First-principles data

Crystal	Space group	Functional	Remark	Result	observed
beryllium aluminum silicate (Be3Al2Si6O18)	P6/mcc, hexagonal	revTPSS	-	G_iso 73.4 GPa; E_iso 193 GPa; Poisson coefficient ν in the isotropic approximation 0.316; elastic modulus C11 292 GPa; elastic modulus C12 125 GPa; elastic modulus C13 118 GPa	shear modulus = 78.8 GPa (beryl, single crystal, 298 K), Poisson's ratio = 0.306 (beryl, single crystal, 298 K, sample of density 2.724 g/cm3, Hill average from single-crystal elastic constants, ultrasonic pulse), C11 = 297.1 GPa (beryl, single crystal, 298 K, sea-green natural crystal), C12 = 128.9 GPa (hexagonal, single crystal, 298 K), C13 = 118.5 GPa (hexagonal, single crystal, 298 K)
chalcopyrite zinc tin arsenide	-	HSE06+D3	-	G_iso 36.7 GPa; E_iso 93.5 GPa; Poisson coefficient ν in the isotropic approximation 0.273; elastic modulus C11 99.7 GPa; elastic modulus C12 52.9 GPa; elastic modulus C13 52.7 GPa	Young's modulus = 98 GPa
wurtzite-derived beryllium silicon nitride	-	LDA	-	G_iso 181 GPa; E_iso 434 GPa; Poisson coefficient ν in the isotropic approximation 0.198; elastic modulus C11 521 GPa; elastic modulus C12 132 GPa; elastic modulus C13 87.4 GPa	-
α-bismuth triborate	-	BLYP	it relaxed far from the starting structure	G_iso 23.4 GPa; E_iso 60.3 GPa; Poisson coefficient ν in the isotropic approximation 0.288; elastic modulus C11 144 GPa; elastic modulus C12 68.0 GPa; elastic modulus C13 57.0 GPa	-
NaCl-type strontium telluride	-	PBE	-	G_iso 20.3 GPa; E_iso 50.4 GPa; Poisson coefficient ν in the isotropic approximation 0.241; elastic modulus C11 75.2 GPa; elastic modulus C12 11.1 GPa; elastic modulus C13 11.1 GPa	-
nickel orthosilicate spinel	-	rev-vdW-DF2	-	G_iso 89.9 GPa; E_iso 236 GPa; Poisson coefficient ν in the isotropic approximation 0.311; elastic modulus C11 339 GPa; elastic modulus C12 143 GPa; elastic modulus C13 143 GPa	shear modulus = 106 GPa (spinel, single crystal, 298 K), C11 = 366 GPa (spinel, single crystal, 298 K), C12 = 155 GPa (single crystal, 293 K, Brillouin spectroscopy); Ni2SiO4 (olivine, Pnma): Poisson's ratio = 0.29 (single crystal, 298 K, Hill average of single-crystal constants, Brillouin scattering)
AlB2-type hafnium diboride	-	PBE0	-	G_iso 269 GPa; E_iso 601 GPa; Poisson coefficient ν in the isotropic approximation 0.119; elastic modulus C11 650 GPa; elastic modulus C12 59.6 GPa; elastic modulus C13 119 GPa	shear modulus = 223 GPa (ceramic), Young's modulus = 500 GPa (polycrystal), Poisson's ratio = 0.12 (298 K)
boron carbide (B4C)	Cm, monoclinic	PBEsol	-	G_iso 197 GPa; E_iso 466 GPa; Poisson coefficient ν in the isotropic approximation 0.183	B4C (R-3m): shear modulus = 186.5 GPa (298 K, average of two sources), Young's modulus = 450 GPa (technical ceramic), Poisson's ratio = 0.17 (ceramic, hot pressed)
calcium oxide (CaO)	-	revPBE+D3	-	G_iso 79.2 GPa; E_iso 192 GPa; Poisson coefficient ν in the isotropic approximation 0.210; elastic modulus C11 227 GPa; elastic modulus C12 51.6 GPa; elastic modulus C13 51.6 GPa	shear modulus = 81.2 GPa (lime, 298 K, isotropic average), Young's modulus = 181 GPa (polycrystal, 273 K), Poisson's ratio = 0.21 (isotropic average of measured elastic constants), C11 = 220.5 GPa (single crystal, 300 K, resonant ultrasound spectroscopy), C12 = 59 GPa (NaCl type, single crystal, 298 K, adiabatic)
cubic Cs2KMnF6	-	r²SCAN+U	-	G_iso 18.6 GPa; E_iso 48.1 GPa; Poisson coefficient ν in the isotropic approximation 0.295	-
Mo2BC	Cmcm	r2SCAN	-	G_iso 195 GPa; Poisson coefficient ν in the isotropic approximation 0.255; elastic modulus C11 559 GPa; elastic modulus C12 213 GPa; elastic modulus C33 586 GPa; elastic modulus C66 184 GPa	-
L12 trinickel silicide	-	r2SCAN	-	G_iso 119 GPa; E_iso 306 GPa; elastic modulus C11 353 GPa; elastic modulus C12 189 GPa; elastic modulus C13 189 GPa; elastic modulus C33 353 GPa	Young's modulus = 139.3 GPa
Ta4AlC3	P6_3/mmc, hexagonal	vdW-DF2	-	G_iso 132 GPa; E_iso 327 GPa; Poisson coefficient ν in the isotropic approximation 0.241; elastic modulus C11 385 GPa; elastic modulus C12 132 GPa; elastic modulus C13 133 GPa	shear modulus = 132 GPa (β, 413 MAX phase), Young's modulus = 324 GPa, Poisson's ratio = 0.23 (β)
lithium metagermanate (Li2GeO3)	Cmc2_1, orthorhombic	revPBE+D3	-	G_iso 41.7 GPa; E_iso 106 GPa; Poisson coefficient ν in the isotropic approximation 0.266; elastic modulus C11 132 GPa; elastic modulus C12 50.4 GPa; elastic modulus C13 49.1 GPa	-
Cs2W3O9(TeO3)	P6_3, hexagonal	BLYP	-	G_iso 18.9 GPa; E_iso 49.1 GPa; Poisson coefficient ν in the isotropic approximation 0.301; elastic modulus C11 118 GPa; elastic modulus C12 51.7 GPa; elastic modulus C13 20.0 GPa	-
skutterudite LaRu4P12	-	LAK	-	G_iso 106 GPa; E_iso 258 GPa; Poisson coefficient ν in the isotropic approximation 0.223; elastic modulus C11 286 GPa; elastic modulus C12 90.3 GPa; elastic modulus C13 90.3 GPa	-